Calculated properties

Ge2O3Zn (space group C2/m) by DFT-r2SCAN → V/N 14 Å³ per atom
SC16 GaAs (space group Pa-3) by GFN1-xTB (tight binding) → V/N 22 Å³ per atom; vs experimental value: GaAs (F-43m): volume = 22.59 Å³/atom (diffraction)
FeNi6Pt (space group Pmm2), under biaxial strain of +1.5% in the (001) plane by DFT-PBEsol → magnetization M 0.9 μB per atom
Si5Sn (space group P3m1) by PET-OMAD-S (machine-learned potential) → bulk modulus B 75 GPa